Computed values

crystal; symmetry; case; functional; result; observed
AgTlSe; No. 62; -; PET-OMAD-S (machine-learned potential); volume 23.4 Å³/atom; volume = 25.11 Å³/atom (diffraction)
MgZnGeO4; No. 74; -; MN15; calculated band gap 6.27 eV; -
B27 TiSi; -; +1% (001) biaxial strain; r²SCAN; "density of states within about 0.2 eV of the Fermi level 0.278 states/eV per atom; energy relative to the unstrained cell 2.963 meV/atom; mean in-plane stress, positive in tension 3.188 GPa"; -
TaRu3Al2; No. 65; -; HSE06; lowest optical phonon at the zone centre (negative if imaginary) 121.8 cm⁻¹; -